Simulation summary

[Stillinger-Weber (force field)] trigonal Cd6S5Se in P3m1, No. 156: single-crystal elastic constant C44 = 36.97 GPa, Hill-averaged Poisson ratio = 0.228, polycrystalline longitudinal elastic wave velocity vl = 4.746 km s⁻¹, transverse acoustic velocity vT in polycrystalline form = 2.816 km s⁻¹, Debye temperature from elastic constants = 316.3 K
[PBEsol+SOC] face-centered cubic metallic lead: single-crystal elastic constant C44 = 18.16 GPa; vs experiment: C44 = 14.9 GPa (single crystal, 300 K)
[GGA-PBE] NiSi2 in Fm-3m: single-crystal elastic constant C44 = 70.75 GPa, Hill-averaged Poisson ratio = 0.347, polycrystalline longitudinal elastic wave velocity vl = 6.634 km s⁻¹, transverse acoustic velocity vT in polycrystalline form = 3.210 km s⁻¹, Debye temperature from elastic constants = 451.8 K
[rigid-ion Morse (force field)] tetragonal Ca2TiSnO6 in P4/mmm, No. 123: single-crystal elastic constant C44 = 97.09 GPa, Hill-averaged Poisson ratio = 0.255, polycrystalline longitudinal elastic wave velocity vl = 7.994 km s⁻¹, transverse acoustic velocity vT in polycrystalline form = 4.588 km s⁻¹, Debye temperature from elastic constants = 659.8 K